DFT results

## MgB2O4 (C2/c, no. 15)
LDA, of the electrons alone, at long wavelengths results
n: 1.735
birefringence Δn: 0.040
experiment: MgB2O4 (phase not stated): refractive index = 1.605 (at 589 nm, least principal value)

## Al2MgO4 spinel (Fd-3m, no. 227)
PBE0, of the electrons alone, at long wavelengths results
n: 1.692
birefringence Δn: 0.000
experiment: refractive index = 1.718 (powder, at 589 nm, grain immersion)